DFT results

Calculations on BaCuP (P-6m2) with GGA-PBEsol yield a volume of 22 A^3/atom. With r²SCAN, we obtain for TaTi2Ru3 (P4/mmm) a volume of 15 A^3/atom. With MACE-MPA-0 (machine-learned potential), we obtain for TiTaCr4 (F-43m) (-1% (110) biaxial strain) a volume of 14 A^3/atom. With r²SCAN+D3(BJ), we obtain for PdNb2S4Te2 (C2/m) a volume of 22 A^3/atom. With HSE, we obtain for Pt2Si (Fm-3m) a volume of 15 A^3/atom. When Pt2Si (I4/mmm) is measured, the volume is 15.49 Å³/atom (diffraction). With SevenNet-l3i5 (machine-learned potential), we obtain for Sr2SnO2S2 (C2/m) a volume of 20 A^3/atom. Calculations on Ba2MgS2Cl2 (I4/mmm) with r²SCAN yield a volume of 28 A^3/atom. With GGA-PBEsol, we obtain for Ru2W3C2N3 (P-6m2) a volume of 10 A^3/atom. With r²SCAN+rVV10, we obtain for IrPt2Al2 (P-3m1) (external pressure of 20 GPa) a volume of 14 A^3/atom. With TM, we obtain for SrAl (Pm-3m) a volume of 29 A^3/atom. Calculations on C6N4 (P21/c) (external pressure of 1 GPa) with r²SCAN+D3(BJ) yield a volume of 14 A^3/atom. Calculations on Mo4CuGa (I422) with GGA-PBEsol yield a volume of 15 A^3/atom.